Computed values

| formula | symmetry | method | r2SCAN band gap without spin-orbit coupling [eV] | observed |
|---|---|---|---|---|
| P-Cu₂WS₄ | - | DFT-r2SCAN | 1.47 | Cu2WS4 (I-42m): optical gap 2.1 eV (roughly, at an unstated temperature, by diffuse reflectance, on a powder) |
| C₂₃H₂₉O₄P | P1, #1 | DFT-r2SCAN | 4.42 | - |
| YbMgH4 | Cmc21 | DFT-r2SCAN | 0.30 | - |
| Cs₂Sc₂HfS₆ | C2/m, #12 | DFT-r2SCAN | 1.98 | - |
| Yb(BH4)2 | Fddd | DFT-r2SCAN | 0.61 | - |
| ordered Hg₀.₅Cd₀.₅Te | I4̄2d, #122 | DFT-r2SCAN | 0.38 | - |
| Cd₄SiSe₆ | Cc, #9 | DFT-r2SCAN | 1.35 | band gap 1.95 eV (monoclinic) |
| C₁₇H₁₅FO₃S | P1̄, #2 | DFT-r2SCAN | 3.37 | - |
| C₁₁H₁₁N₅O₇ | P1̄, #2 | DFT-r2SCAN | 1.91 | - |
| AcTeI | Pmmn, #59 | DFT-r2SCAN | 2.50 | - |
| Li₂Sr₈B₂₀O₃₆(B₂O₅)(OH)₂ | P1̄, #2 | DFT-r2SCAN | 4.92 | - |
| KSn(SO₄)F | P1̄, #2 | DFT-r2SCAN | 4.25 | - |